At the r²SCAN+D4 level, rock-salt sodium hydride shows a G_Hill of 22.05 GPa, an aggregate Young's modulus Y (VRH) of 50.91 GPa, an elastic stiffness coefficient c11 of 50.14 GPa, an elastic stiffness coefficient c12 of 11.76 GPa and an elastic stiffness coefficient c44 of 24.19 GPa.

At the GGA-PBE level, tetragonal LaIr2Si2 (I4/mmm) shows a cell parameter a of 4.137 Å, a unit-cell parameter c of 10.38 Å, a mass density of 10.83 g/cm3, a ⟨dNN⟩ of 2.584 Å and a smallest interatomic separation of 2.427 Å. In experiments on LaIr2Si2 (I4/mmm), a = 4.111, c = 10.3 Å (ThCr2Si2-type (low-temperature polymorph), 300 K, powder XRD).

According to HSE, Cs2IBr (P4/mmm) has a theoretical band gap Eg of 5.1 eV.

At the GGA-PBEsol level, the (100) face of tetragonal ordered Ga0.2Al0.8P (I-4) (thickness t = 17.3 Å) shows an IP of 5.6 eV.

According to HSE, trigonal ordered MoSe1.75Te0.25 (P3m1) has a theoretical widest band gap in the vicinity of the Fermi level of 0.940 eV and a theoretical energy gap between occupied and unoccupied states of 0.940 eV.

According to PBE+D3(BJ), a neutral Pt vacancy (site 3 of 4) in PtSSe (P3m1) (36-atom cell) has an average outward displacement of the defect's nearest neighbors of 0.074 Å and a largest host-atom relaxation distance of 0.179 Å.

At the GGA-PBEsol level, the (11-20) face of rhombohedral ordered Cd0.5Zn0.5S (R3m) (thickness t = 7.9 Å) shows a surface energy per unit area of 0.4 J/m².

At the GGA-PBE level, rhombohedral Pb2PF (R-3m) shows a cell parameter a of 4.162 Å, a unit-cell parameter c of 18.77 Å, a mass density of 8.216 g/cm3, a ⟨dNN⟩ of 2.858 Å and a smallest interatomic separation of 2.848 Å.